DFT results

We ran r2SCAN meta-GGA on Mg2Ni (space group I4/mcm) and found that its calculated Eg is 0.00 eV.
When GdKSe2 (space group R-3m) (on the lattice of GdTlSe2) is calculated with B3PW91, the calculated Eg is 2.87 eV.
When Co5Pt4Ni (space group Pmmm) is calculated with HSEsol, the calculated Eg is 0.00 eV.
When Pb5CdSeTe5 (space group P3m1) (-0.8% biaxial strain in the (0001) plane) is calculated with HSE03, the calculated Eg is 0.89 eV.
Experimentally, CH4N2O (P-421m) has an optical gap of 6.18 eV (optical data). We ran HISS on urea (CH4N2O) and found that its calculated Eg is 7.48 eV.
We ran PBEsol+SOC on CrPd3 (space group I4/mmm) (-2.4% biaxial strain in the (001) plane, other dimensions held) and found that its calculated Eg is 0.00 eV.
In experiments on Pt3Te4 (R-3m), the band gap is 0 eV (trigonal layered mitrofanovite, metallic, no gap). We ran rev-vdW-DF2 on mitrofanovite Pt3Te4 and found that its calculated Eg is 0.00 eV.
When CaC2 (space group P-1) (started as P-1 (form 2)) is calculated with GGA-PBEsol, the calculated Eg is 1.87 eV.
We ran GGA-PBEsol on Sc2InS (space group R-3m) (+3% uniaxial strain along [1-100]) and found that its calculated Eg is 0.00 eV.
In experiments on TiO2 (P42/mnm), the band gap is 3.0 eV (rutile). We ran HLE17 on rutile TiO2 (space group P4_2/mnm) and found that its calculated Eg is 1.87 eV.
We ran HSE06 hybrid DFT on CdSiBr6 (space group R-3) and found that its calculated Eg is 2.19 eV.
When IrRu (space group P-3m1) is calculated with HSEsol, the calculated Eg is 0.00 eV.
We ran DFT-LDA on Ti2In3 (space group P4/m) and found that its calculated Eg is 0.00 eV.
When ordered W0.5Mo0.5PSb (space group Cm) (+1.2% biaxial strain in the (001) plane) is calculated with GGA-PBEsol, the calculated Eg is 0.00 eV.
We ran HSE06 hybrid DFT on GeHfO3 (space group Pm-3m) and found that its calculated Eg is 2.59 eV.
When Pb3P2Se6 (space group P-3) (+2% uniaxial strain along [1-100]) is calculated with GGA-PBEsol, the calculated Eg is 0.51 eV.